First-principles data

DFT-PBEsol run on Si2GeSn in R3m, rhombohedral, under uniaxial strain of -0.5% in the [11-20] direction finished: computed band gap = 0.0 eV
DFT-HSE06 run on cubic CsGeBr3 finished: computed band gap = 1.0 eV
r2SCAN+rVV10 run on In4C2Ge in R3m, rhombohedral, under 4 GPa pressure finished: computed band gap = 0.0 eV
rVV10 run on Al4TeSeS2 in P3m1, at 1.5 GPa finished: computed band gap = 0.5 eV
B3PW91 run on HfSSe in P3m1, trigonal, biaxially strained by +1% in the (0001) plane finished: computed band gap = 1.9 eV
HSE06@PBE run on BaH2 in Pnma, orthorhombic, under uniaxial strain of +1.2% in the [100] direction finished: computed band gap = 3.7 eV
PBE+U run on ScBi2FeO6 in R3, +1% biaxial strain in the (0001) plane finished: computed band gap = 2.1 eV
DFT (LDA) run on In2Cd3GeO8 in Cm, monoclinic, -3% [100] uniaxial strain, lateral dimensions fixed finished: computed band gap = 0.3 eV
TPSS run on NbTaC2 in C2/m, monoclinic, C2/m ordered phase finished: computed band gap = 0.0 eV
DFT-PBE run on Al12CuIr3 in Pmm2, orthorhombic, under 2.5 GPa pressure finished: computed band gap = 0.0 eV
HSE06@PBE run on SnSi7 in Amm2, orthorhombic finished: computed band gap = 0.7 eV
DFT-r2SCAN run on AlW6SiC4 in P-6m2, hexagonal finished: computed band gap = 0.0 eV
DFT-PBEsol run on Al2CeCaO6 in R32, rhombohedral, under 2 GPa pressure finished: computed band gap = 1.3 eV
revTPSS run on HfGeO4 in P-421m, tetragonal, biaxially strained by +1.2% in the (001) plane finished: computed band gap = 2.4 eV
DFT-PBE run on Pt3Co3Fe2 in P-4m2, tetragonal, +2.4% [001] uniaxial strain, lateral dimensions fixed finished: computed band gap = 0.0 eV
LAK run on CdAs2O6 in P-31m, on the lattice of MnAs2O6 finished: computed band gap = 3.1 eV
HSE06@PBE run on Ga2SeS in P63mc, hexagonal, under uniaxial strain of -1% in the [1-100] direction finished: computed band gap = 1.9 eV
GW (G0W0 from PBE) run on Ga2PAs in Pmn21, orthorhombic finished: computed band gap = 1.7 eV; vs observed: Ga2PAs (alloy, F-43m): band gap = 2.0 eV (300 K)
r2SCANh run on tetragonal TiPbO3 in P4mm, tetragonal, under uniaxial strain of +1.5% in the [110] direction finished: computed band gap = 2.7 eV
HSE06@PBE run on WGa3In3O12 in R3, rhombohedral, biaxially strained by +2% in the (0001) plane finished: computed band gap = 3.4 eV
DFT-PBE run on NiAl7 in P-6m2 finished: computed band gap = 0.0 eV
DFT-PBE run on GaIn2ScN4 in P3m1, trigonal, under 10 GPa pressure finished: computed band gap = 1.0 eV
HSE06@PBE run on Ge3SiO8 in R-3 finished: computed band gap = 3.5 eV
DFT-HSE06 run on Ru2LaKO6 in Amm2, orthorhombic finished: computed band gap = 0.0 eV
HSE06@PBE run on MoSSe in P3m1, -0.75% biaxial strain in the (0001) plane finished: computed band gap = 1.2 eV; vs observed: MoSSe (P3m1): band gap = 1.96 eV (film, 1 layer, 13 K, scanning tunnelling spectroscopy)
DFT-r2SCAN run on BP, ultrathin sheet finished: computed band gap = 1.1 eV
optB88-vdW run on NiCo2Si6 in P-3m1, trigonal, biaxially strained by -1.5% in the (0001) plane finished: computed band gap = 0.0 eV
DFT-HSE06 run on Al6N5P in Cm, monoclinic finished: computed band gap = 1.6 eV
DFT-PBEsol run on InIrPt2 in P4/mmm, tetragonal finished: computed band gap = 0.0 eV
optB86b-vdW run on Li6PAs in P-6m2, hexagonal finished: computed band gap = 0.6 eV
HSE03 run on In3Ga2AlSb6 in Cm finished: computed band gap = 0.5 eV
GLLB-SC run on SnGe4Te5 in Cm, monoclinic finished: computed band gap = 0.5 eV